With r2SCAN+U, we obtain for Mo3O5 (space group P2_1/c, #14) a magnetisation of 0.25 T, a size of the spin polarisation at Fermi level of 95 % and a lead of parallel spins over the best other order of -229 meV per magnetic atom.
Calculations on VLuO3 perovskite with r2SCANh yield a magnetisation of 0.43 T and a lead of parallel spins over the best other order of 4 meV per magnetic atom.
Calculations on Ir5NiCo4 (space group P2/m, #10) with r²SCAN yield a magnetisation of 0.93 T, a size of the spin polarisation at Fermi level of 37 % and a lead of parallel spins over the best other order of 10.4 meV per magnetic atom.
With r2SCAN+U, we obtain for CuFeRu2O6 (space group C2/m) (remark: the magnetic order is undecided) a magnetisation of 0.17 T, a size of the spin polarisation at Fermi level of 5 % and a lead of parallel spins over the best other order of -1 meV per magnetic atom.
As measured, Fe2O3 (maghemite (γ)) has a saturation magnetisation of 0.511 T (297 K). Calculations on Fe2O3 (space group Pmma) with r2SCAN+U yield a magnetisation of 0.00 T and a lead of parallel spins over the best other order of -282 meV per magnetic atom.
With r²SCAN, we obtain for LaFe2Si2 (space group I4/mmm) a magnetisation of 0.00 T, a size of the spin polarisation at Fermi level of 0.00 % and a lead of parallel spins over the best other order of -11.7 meV per magnetic atom.
When AlMnFe2 (Fm-3m) is measured, the saturation moment per atom is 0.395 μB (magnetization). Calculations on AlMnFe2 (space group I4/mmm, #139) with r²SCAN yield a magnetisation of 0.00 T and a size of the spin polarisation at Fermi level of 0.00 %.